Simulation summary

According to DFT (PBEsol), AuSb2U (space group P4/nmm) (+3% biaxial strain in the (001) plane) has a volume per atom of 23.5 Å^3/atom.

According to HSEsol, TiHfCr (space group Imma) has a volume per atom of 16.1 Å^3/atom.

At the r2SCAN+D3(BJ)-ATM level, AuBiTe (space group C2/c) (+2.4% biaxial strain in the (001) plane) shows a volume per atom of 29.9 Å^3/atom.

According to rVV10, C14H6Br2O2 (space group P-1) (at 2 GPa) has a volume per atom of 10.5 Å^3/atom. In experiments on C14H6Br2O2 (P-1) at ambient pressure, the volume is 11.91 Å³/atom (100 K, diffraction).

According to r2SCAN meta-GGA, BaMgSeSO8 (space group R3) (at 2.5 GPa) has a volume per atom of 12.7 Å^3/atom.

At the DFT (PBEsol) level, Ba2TaMoO6 (space group Fm-3m) (at 10 GPa) shows a volume per atom of 12.6 Å^3/atom.

At the MACE-MPA-0 (machine-learned potential) level, Ag7Cu2 (space group P-31m) shows a volume per atom of 16.8 Å^3/atom.

According to r2SCAN+D3(BJ), C8H6BrN3O2 (space group P-1) (at 1 GPa) has a volume per atom of 10.0 Å^3/atom. When C8H6BrN3O2 (P-1) at ambient pressure is measured, the volume is 11.27 Å³/atom (298 K, diffraction).

At the DFT (PBEsol) level, PdSe2Zr6 (space group P-62m) (at 5 GPa) shows a volume per atom of 18.8 Å^3/atom.

According to DFT-LDA, AuMo2 (space group I4/mmm) (at 20 GPa) has a volume per atom of 14.5 Å^3/atom.

According to DFT (PBEsol), Ag3AlS4 (space group I-42m) has a volume per atom of 21.3 Å^3/atom.

According to GFN1-xTB (tight binding), Ti (space group P6/mmm) has a volume per atom of 18.2 Å^3/atom. In the lab, Ti (P63/mmc) shows a volume of 17.66 Å³/atom (diffraction).